{"compound": "HgSO4", "space_group": "F-43m", "system": "at 4 GPa", "method": "TPSS", "conduction-band effective mass [m_0]": 0.45}
{"compound": "hexagonal WC", "space_group": "P-6m2", "method": "DFT-PBEsol", "density ρ [g/cm3]": 15.81, "⟨d_NN⟩ [Å]": 2.191, "a [Å]": 2.899, "cell length c [Å]": 2.827, "average of the 6 shortest interatomic distances from the C site [Å]": 2.191, "expt.": "density = 15.72 g/cm³ (hexagonal), a = 2.916, c = 2.844 Å (hexagonal)"}
{"compound": "TaK3Sb2O9", "space_group": "P-3m1", "method": "MACE-MPA-0+D3(BJ) (machine-learned potential)", "single-crystal elastic constant C44 [GPa]": 123.0}
{"compound": "SnZr2Pb3O9", "space_group": "P4/mmm", "system": "at 3 GPa", "method": "DFT-r2SCAN", "mean atomic volume [A^3/atom]": 13.9}
{"compound": "GeS", "system": "ultrathin sheet", "method": "DFT-PBEsol", "remark": "doubtful", "unit-cell parameter b [Å]": 4.004}
{"compound": "cubic TiSrO3", "system": "+3% biaxial strain in the (001) plane", "method": "DFT-HSE06", "calculated band gap [eV]": 3.19, "expt.": "unstrained TiSrO3 (Pm-3m): band gap = 3.1 eV (powder, diffuse reflectance)"}
{"compound": "ordered W0.25Mo0.75Te2", "space_group": "Imm2", "system": "at 4.5 GPa", "method": "r²SCAN+rVV10", "mean atomic volume [A^3/atom]": 23.6}
{"compound": "MnSi", "space_group": "P63/mmc", "method": "SCAN", "remark": "doubtful: it includes the strain energy of another functional's geometry", "structural energy difference relative to the P213 form [meV/atom]": 587.6}
{"compound": "WS3", "space_group": "P6/mmm", "method": "PBE+D3(BJ)", "density of states within about 0.4 eV of the Fermi energy [states/eV per atom]": 0.533, "structural energy difference relative to the P4/nmm form [meV/atom]": 15.46}
{"compound": "ReWS4", "space_group": "P-6m2", "method": "DFT-r2SCAN", "density of states within about 0.2 eV of the Fermi energy [states/eV per atom]": 0.368, "spin polarization near the Fermi level [%]": 74.81, "largest atomic spin magnetic moment [Bohr magnetons]": 0.840}
{"compound": "simple cubic Ge", "space_group": "Pm-3m", "method": "DFT (LDA)", "bulk modulus K [GPa]": 78, "expt.": "Ge (diamond, Fd-3m): bulk modulus = 74.9 GPa (0 K)"}
{"compound": "Fe3TeO6", "space_group": "R3", "method": "DFT-r2SCAN", "remark": "doubtful: it includes the strain energy of another functional's geometry", "E_f [eV per atom]": -1.31}